Simulation summary

| crystal | symmetry | case | theory | remark | result | expt. |
|---|---|---|---|---|---|---|
| Au2AgIn | P-6m2 | - | PET-OMat-S (machine-learned potential) | - | average volume per atom 22.6 A^3/atom | - |
| TiTaWN3 | Pm | - | PBEsol | - | electronic density of states near the Fermi level (within about 0.4 eV) 0.209 states/eV per atom | - |
| ScHf4N5 | I4/m | -1% uniaxial strain parallel to [110] | PBEsol | - | average volume per atom 11.2 A^3/atom | - |
| Sn | P63/mmc | - | WC | doubtful: it includes the strain energy of another functional's geometry | relative energy (diamond lattice taken as zero) 6.62 meV atom⁻¹ | - |
| Lu4O3Te3 | Cm | - | HSE06@PBE | - | calculated band-gap energy 1.70 eV | - |
| CrI3 | - | sheet | PBEsol | - | conduction band minimum below the vacuum level 4.41 eV | - |
| BaSnO2 | P4/nmm | - | HSE06@PBE | - | calculated smallest direct gap 3.216 eV | - |
| Ba2ZrTiO6 | Fm-3m | at a pressure of 7.5 GPa | LDA | - | calculated band-gap energy 2.33 eV | Ba2ZrTiO6 (alloy, Pm-3m) at ambient pressure: band gap = 3.3 eV (diffuse reflectance) |
| Si5CGe4 | R3m | +1% biaxial strain in the (0001) plane | SevenNet-0 (machine-learned potential) | - | average volume per atom 19.7 A^3/atom | - |
| BaB6 | Pm-3m | (110) plane strained biaxially by -3.6% | PET-OMAD-S+D3(BJ) (machine-learned potential) | - | strain energy 33.80 meV atom⁻¹; mean in-plane stress σ∥ (positive = tensile) -14.77 GPa | - |
| CdZnSSe | P3m1 | - | PBE | - | calculated smallest direct gap 0.691 eV | Cd0.5Zn0.5S0.5Se0.5 (wurtzite, P63mc): band gap = 2.45 eV (film, 300 K, optical transmission) |
| RuRhAl2 | P4/mmm | at a pressure of 12 GPa | PBE | - | electronic density of states near the Fermi level (within about 0.2 eV) 0.373 states/eV per atom; mean carrier speed at the Fermi energy 5.896 10⁵ m/s | - |